{"compound": "cubic NbFeP", "space_group": "F-43m, no. 216", "system": "on the lattice of NbFeAs", "method": "revTPSS", "highest spin moment of any atom [μ_B]": 0.000}
{"compound": "trigonal Pb2MnI6", "space_group": "P-31m, no. 162", "method": "r2SCAN+rVV10+SOC", "highest spin moment of any atom [μ_B]": 4.483, "largest orbital moment magnitude on any atom [μ_B]": 0.016}
{"compound": "triclinic MnPdO4", "space_group": "P-1, no. 2", "method": "vdW-DF-cx", "highest spin moment of any atom [μ_B]": 2.669}
{"compound": "rhombohedral FeAuF6", "space_group": "R-3, no. 148", "method": "r2SCAN+rVV10", "highest spin moment of any atom [μ_B]": 4.005}
{"compound": "InFeNAs", "space_group": "R3m", "method": "PBEsol+SOC", "highest spin moment of any atom [μ_B]": 2.217, "largest orbital moment magnitude on any atom [μ_B]": 0.084}
{"compound": "monoclinic NiWO4", "space_group": "P2/c, no. 13", "method": "BEEF-vdW", "remark": "not the ground state", "highest spin moment of any atom [μ_B]": 1.577, "experimental value": "ordered moment = 2.25 μB (for Ni, by neutron diffraction, on a single crystal)"}
{"compound": "orthorhombic Li3CoO4", "space_group": "Cmmm, no. 65", "system": "on the lattice of Li3IrO4", "method": "GGA-PBEsol", "highest spin moment of any atom [μ_B]": 1.205}
{"compound": "monoclinic LiLa2RuO6", "space_group": "C2/m, no. 12", "method": "LAK", "remark": "not the ground state", "highest spin moment of any atom [μ_B]": 2.155, "experimental value": "LiLa2RuO6 (P21/c): ordered moment = 2.2 μB (for Ru, give or take 0.2, by neutron diffraction)"}
{"compound": "rhombohedral Ba2LaRuO6", "space_group": "R-3, no. 148", "system": "-1% uniaxial strain along [11-20]", "method": "GGA-PBEsol", "remark": "not the ground state", "highest spin moment of any atom [μ_B]": 1.666, "strain energy per atom [meV atom⁻¹]": -0.109, "applied uniaxial stress (σ > 0 for tension) [GPa]": 0.112, "experimental value": "unstrained Ba2LaRuO6 (P-1): ordered moment = 1.96 μB (powder, for Ru, neutron diffraction)"}
{"compound": "monoclinic wolframite-type CuWO4", "space_group": "P2/c", "method": "HISS", "remark": "not the ground state", "highest spin moment of any atom [μ_B]": 0.820, "experimental value": "CuWO4 (P-1): ordered moment = 0.67 μB (for Cu)"}
{"compound": "MnCd3Se4", "space_group": "P-42m", "method": "LDA", "highest spin moment of any atom [μ_B]": 4.076}
{"compound": "Sr2Mn2OS2F2", "space_group": "I4/mmm", "method": "vdW-DF2", "highest spin moment of any atom [μ_B]": 4.166}
{"compound": "monoclinic Cd2MnI2Cl4", "space_group": "C2/m, no. 12", "method": "optB86b-vdW", "highest spin moment of any atom [μ_B]": 4.401}
{"compound": "ErOF", "space_group": "P4/nmm", "method": "r²SCAN", "highest spin moment of any atom [μ_B]": 2.923}
{"compound": "gamma-Ni2SiO4", "system": "+1.5% biaxial strain in the (111) plane", "method": "TPSS", "highest spin moment of any atom [μ_B]": 1.610, "experimental value": "unstrained Ni2SiO4 (Pnma): ordered moment = 2.03 μB (for Ni, 2 K, neutron powder diffraction)"}
{"compound": "tetragonal Ba2CrVSO5", "space_group": "I4mm, no. 107", "system": "on the lattice of Ba2CrNbSO5", "method": "OFR2", "highest spin moment of any atom [μ_B]": 2.734}
{"compound": "orthorhombic PrInSe2", "space_group": "Amm2, no. 38", "method": "HSE", "highest spin moment of any atom [μ_B]": 1.927}
{"compound": "rhombohedral ZnMnO3", "space_group": "R-3, no. 148", "method": "optPBE-vdW", "highest spin moment of any atom [μ_B]": 2.753}
{"compound": "monoclinic CuF3", "space_group": "C2/m, no. 12", "system": "-1.6% biaxial strain in the (001) plane", "method": "r2SCAN+D3(BJ)", "highest spin moment of any atom [μ_B]": 1.206, "strain energy per atom [meV atom⁻¹]": 3.034, "mean biaxial stress (tension positive) [GPa]": -2.564}
{"compound": "rhombohedral RbCrS2", "space_group": "R3m, no. 160", "system": "-2% biaxial strain in the (10-10) plane", "method": "rVV10+U", "highest spin moment of any atom [μ_B]": 3.179}
{"compound": "tetragonal Rb2NiBr5", "space_group": "I4mm, no. 107", "system": "on the lattice of Cs2NiBr5", "method": "PBE0", "highest spin moment of any atom [μ_B]": 1.019}
{"compound": "orthorhombic FeNO2F6", "space_group": "Cmmm, no. 65", "system": "at 6 GPa", "method": "PBEsol+SOC", "highest spin moment of any atom [μ_B]": 2.242, "largest orbital moment magnitude on any atom [μ_B]": 0.007}
{"compound": "trigonal Mg2EuAs2", "space_group": "P-3m1, no. 164", "system": "-0.5% biaxial strain in the (0001) plane", "method": "HSE", "highest spin moment of any atom [μ_B]": 6.968, "strain energy per atom [meV atom⁻¹]": 0.479, "mean biaxial stress (tension positive) [GPa]": -0.627}
{"compound": "trigonal KScMnCl6", "space_group": "P312, no. 149", "method": "LDA", "highest spin moment of any atom [μ_B]": 4.294}
{"compound": "monoclinic BaSr2NiO4", "space_group": "C2/c, no. 15", "system": "at 7.5 GPa", "method": "PBEsol+SOC", "highest spin moment of any atom [μ_B]": 1.237, "largest orbital moment magnitude on any atom [μ_B]": 0.096}
{"compound": "magnetite (Fe3O4)", "space_group": "Fd-3m", "system": "at 20 GPa", "method": "GGA-PBEsol", "remark": "doubtful: the run may have ended in a false, metastable or unconverged electronic or spin state", "highest spin moment of any atom [μ_B]": 3.019, "experimental value": "Fe3O4 (Fd-3m) at ambient pressure: ordered moment = 3.6 μB (single crystal, for Fe, 298 K, B (octahedral) site, possibly 1.2% Ti, room temperature uncertain)"}
{"compound": "orthorhombic Cs2KMoBr3F3", "space_group": "Fmm2, no. 42", "method": "PBEsol+SOC", "highest spin moment of any atom [μ_B]": 2.446, "largest orbital moment magnitude on any atom [μ_B]": 0.071}
{"compound": "monoclinic CoSi2N2S2", "space_group": "C2/m, no. 12", "system": "at 2 GPa", "method": "rVV10", "highest spin moment of any atom [μ_B]": 0.956}
{"compound": "monoclinic CuBrCl", "space_group": "P2/m, no. 10", "method": "r2SCAN+D3(BJ)", "highest spin moment of any atom [μ_B]": 0.560}
{"compound": "Rb4IrO4", "space_group": "C2/m", "method": "r2SCAN+rVV10", "highest spin moment of any atom [μ_B]": 1.353}
{"compound": "trigonal Ca2MnO3", "space_group": "P-3m1, no. 164", "method": "LDA", "highest spin moment of any atom [μ_B]": 4.455}
{"compound": "cubic NaMoTl2F6", "space_group": "Fm-3m, no. 225", "system": "+2% biaxial strain in the (111) plane, other dimensions held", "method": "GGA-PBEsol", "highest spin moment of any atom [μ_B]": 1.893, "strain energy per atom [meV atom⁻¹]": 3.731, "mean biaxial stress (tension positive) [GPa]": 1.782}